A15 Cr3Rh in Pm-3n, +0.5% biaxial strain in the (001) plane by SevenNet-l3i5 (machine-learned potential) => volume 12.5 Å³ per atom
La2Pd3Au4 in Fmmm, orthorhombic, ε_biax = -1% in the (100) plane by PET-OMat-S (machine-learned potential) => volume 20.2 Å³ per atom
InAl3N2As2 in Cmm2, orthorhombic by r²SCAN (remark: doubtful: it relaxed to a cell whose proportions differ from the given one's by over 8%) => volume 16.9 Å³ per atom
Ga4AlN2As3 in R3m by r²SCAN => volume 17.7 Å³ per atom
Pb3SnS4 in P-1, C2/m order with 42% unlike pairs by r²SCAN => volume 26.2 Å³ per atom
Ti2Fe3Al in P4/mmm, tetragonal by EAM (force field) => volume 14.0 Å³ per atom
Ni4V2Ge5 in Ibam, orthorhombic by r²SCAN => volume 13.6 Å³ per atom
chalcopyrite CuAlS2 by MACE-MPA-0 (machine-learned potential) => volume 18.8 Å³ per atom [measured: volume = 18.38 Å³/atom (diffraction)]
Hg5ZnS2Te4 in P3m1, trigonal by Stillinger-Weber (force field) => volume 29.6 Å³ per atom
BaEuAg2Cu2Ge4 in C222, orthorhombic, uniaxial [001] strain of +1% by CHGNet 0.3.0 (machine-learned potential) => volume 21.0 Å³ per atom
Y3CuSe6 in P-1, triclinic, uniaxial [001] strain of +3% by r²SCAN => volume 25.6 Å³ per atom
BaRhO6Br in P312, trigonal by MS2 => volume 14.5 Å³ per atom